| Compound | Symmetry | System | Theory | Remark | E_form [eV per atom] | expt. |
|---|---|---|---|---|---|---|
| monoclinic IrCo2AgAl4 | C2/m | ordered variant in C2/m | r²SCAN | doubtful: it includes the strain energy of another functional's geometry | -0.5 | - |
| monoclinic Co8Pd3 | C2/m | - | SevenNet-0 (machine-learned potential) | - | 0.1 | - |
| trigonal Pb7Sn2 | P-31m | - | r²SCAN-L | doubtful: it includes the strain energy of another functional's geometry | 0.0 | - |
| monoclinic Mo3AgO8 | C2/m | - | r²SCAN | doubtful: it includes the strain energy of another functional's geometry | -1.8 | - |
| cubic IrSn | Pm-3m | - | RPA@r²SCAN | - | 0.0 | - |
| triclinic C22H12S4 | P-1 | - | PBEsol+D3(BJ) | doubtful: it includes the strain energy of another functional's geometry | 0.1 | - |
| rhombohedral Ga7As3Sb4 | R3 | - | PBEsol+D3(BJ) | doubtful: it includes the strain energy of another functional's geometry | -0.1 | - |
| tetragonal Ta2MnOs | P4/mmm | - | GGA-PBEsol | - | -0.3 | - |
| monoclinic BaZnGeS4 | P21/m | - | r²SCAN | - | -1.1 | - |
| monoclinic MgAgInTe3 | Cm | - | HSE | - | -0.6 | - |
| tetragonal Cu2HgSiSe4 | I-42m | - | WC | - | -0.2 | - |
| tetragonal Sr3Zr2Se7 | I4/mmm | - | GGA-PBEsol | - | -1.6 | - |
| tetragonal LuGa3 | I4/mmm | - | GGA-PBEsol | - | -0.5 | LuGa3 (Pm-3m): formation enthalpy -209 kJ/mol (high-temperature direct synthesis calorimetry) |
| orthorhombic Li2GeTe3 | Imm2 | - | HSE | - | -0.6 | - |
| tetragonal PdAuAl2 | P4/mmm | - | r²SCAN | - | -0.6 | - |
| tetragonal AlTi4W5 | P4/mmm | - | TM | - | 0.1 | - |